When monoclinic F$_{5}$GaMg (C2/c) is calculated with DFT-r2SCAN, the volume is 11.7 Å³/atom.

When tetragonal Au$_{2}$Ti (I4/mmm) ((110) in-plane biaxial strain of +1.5%) is calculated with DFT-r2SCAN, the volume is 17.2 Å³/atom. Experiment gives unstrained Au2Ti (I4/mmm) a volume of 16.74 Å³/atom (diffraction).

We ran r2SCAN+D3(BJ) on C17H10FN3O2 (P-1) (at 3 GPa) and found that its volume is 8.4 Å³/atom. Experimentally, C17H10FN3O2 (P-1) at ambient pressure has a volume of 10.26 Å³/atom (293 K, diffraction).

When tetragonal MnNi$_{12}$Pd$_{3}$ (P4/mmm) is calculated with DFT-r2SCAN, the volume is 11.6 Å³/atom.

We ran DFT-PBEsol on InAl4NP4 (R3m) and found that its volume is 19.2 Å³/atom.

We ran DFT-PBEsol on Pu2Pt2Pb (P4/mbm) and found that its volume is 22.0 Å³/atom.

We ran DFT-r2SCAN on Ga5Al3Sb5As3 (Pm) and found that its volume is 27.1 Å³/atom.

We ran r2SCAN+SOC on monoclinic GeSi$_{5}$Ta$_{3}$ (C2) and found that its volume is 14.7 Å³/atom.

When tetragonal NiZn$_{4}$Zr$_{5}$ (P4/mmm) ((001) in-plane biaxial strain of +0.8%) is calculated with MACE-MPA-0 (machine-learned potential), the volume is 18.2 Å³/atom.

When L12 Pd$_{3}$Ti (Pm$\bar{3}$m) ((111) in-plane biaxial strain of -2.4%) is calculated with DFT-r2SCAN, the volume is 14.3 Å³/atom. Experimentally, unstrained Pd3Ti (Pm-3m) has a volume of 13.94 Å³/atom (diffraction).

We ran DFT-PBEsol on orthorhombic B$_{3}$InN$_{3}$P (Amm2) and found that its volume is 14.2 Å³/atom.

When hexagonal Se$_{2}$Ti (P6$_{3}$mc) ((0001) in-plane biaxial strain of -3%) is calculated with r2SCAN+D3(BJ), the volume is 21.2 Å³/atom. Measurements on unstrained Se2Ti (P-3m1) find a volume of 21.60 Å³/atom (diffraction).

We ran SevenNet-0 (machine-learned potential) on CaPtSb2 (P4/nmm) and found that its volume is 24.9 Å³/atom.

When tetragonal Ge$_{2}$NbSc$_{2}$Ti (P$\bar{4}$m2) ((001) in-plane biaxial strain of -3%) is calculated with PET-OMAD-S (machine-learned potential), the volume is 17.5 Å³/atom.

We ran HSE06+D3 on orthorhombic I$_{3}$OP (Pmn2$_{1}$) and found that its volume is 40.9 Å³/atom.

We ran DFT-PBEsol on PtNi3S6 (R-3) (R-3 order with 50% unlike pairs) and found that its volume is 15.0 Å³/atom.